crystal & symmetry & system & observed & theory & remark & result \\
\hline
MnFeCo6Si8 & R3 & - & - & SevenNet-l3i5 (machine-learned potential) & - & cell volume per atom 11.0 A^3/atom \\
GeBiGaTe$_4$ & - & two-dimensional crystal & - & PBEsol & - & enthalpy of formation -0.13 eV per atom \\
GaB$_3$N$_2$As$_2$ & P3m1, no. 156 & - & - & LDA & - & enthalpy of formation 0.34 eV per atom \\
SrPb$_2$TeO$_6$ & Fm-3m, no. 225 & - & - & PBE & - & cell volume per atom 15.7 A^3/atom \\
TiGeO$_4$ & Pmmm, no. 47 & +2% uniaxial strain along [100], other dimensions held & - & rigid-ion Morse (force field) & - & energy relative to the unstrained structure 5.980 meV/atom; stress along the uniaxial loading direction (positive for tension) 9.406 GPa \\
AsSI & Pnma, no. 62 & - & - & GLLB-SC & - & calculated smallest direct gap 2.543 eV \\
K$_3$TaO$_8$ & I-42m, no. 121 & -1.5% biaxial strain in the (001) plane & unstrained K3TaO8 (I-42m): highest zone-centre phonon = 833 cm⁻¹ (powder, room-temperature Raman) & PBEsol & without LO-TO splitting & highest optical phonon frequency at Γ 902 1/cm \\
CrFeCN & P3m1, no. 156 & -2.4% biaxial strain in the (0001) plane & - & LDA & - & mean density of states in a window of roughly ±0.2 eV centred on E$_F$ 0.600 states/eV per atom; mean Fermi speed 2.561 10⁵ m/s; spin polarization P close to the Fermi level -23.50 %; maximum local spin moment 1.081 μB \\
SrCeNiO$_4$ & I4mm, no. 107 & - & - & PBE & doubtful & mean density of states in a window of roughly ±0.2 eV centred on E$_F$ 0.680 states/eV per atom; spin polarization P close to the Fermi level 36.95 % \\
cristobalite-type BPO4 & I-4 & - & - & HSE06 & - & calculated E$_g$ 9.40 eV \\
Li$_3$Ag & Fm-3m, no. 225 & - & - & PET-OMat-S (machine-learned potential) & - & arithmetic mean of the Voigt and Reuss shear moduli 7.57 GPa; aggregate Young's modulus Y (VRH) 20.65 GPa; second-order elastic constant C$_{11}$ 26.94 GPa; second-order elastic constant C$_{12}$ 24.32 GPa; second-order elastic constant C$_{44}$ 19.43 GPa; polycrystalline Poisson's ratio ν (Hill average) 0.363 \\
ordered SnS$_{0.25}$Se$_{0.5}$Te$_{0.25}$ & Pmmm, no. 47 & - & - & r2SCAN & - & cell volume per atom 27.7 A^3/atom \\
MnCo$_6$Pt & P4/mmm, no. 123 & +0.75% biaxial strain in the (100) plane & - & MACE-MPA-0 (machine-learned potential) & - & energy relative to the unstrained structure 0.942 meV/atom; average in-plane normal stress (+ tensile, − compressive) 1.678 GPa \\
ordered ZnSe$_{0.5}$Te$_{0.5}$ & P3m1, no. 156 & - & - & GLLB-SC & - & CBM effective mass 0.11 mₑ \\
ordered CdTe$_{0.5}$S$_{0.5}$ & P-4m2, no. 115 & - & - & PET-OMat-S (machine-learned potential) & without LO-TO splitting & highest optical phonon frequency at Γ 221 1/cm \\
L12 Ni3Fe & Pm-3m & +3% biaxial strain in the (001) plane & - & SevenNet-l3i5 (machine-learned potential) & - & energy relative to the unstrained structure 12.35 meV/atom; average in-plane normal stress (+ tensile, − compressive) 5.546 GPa \\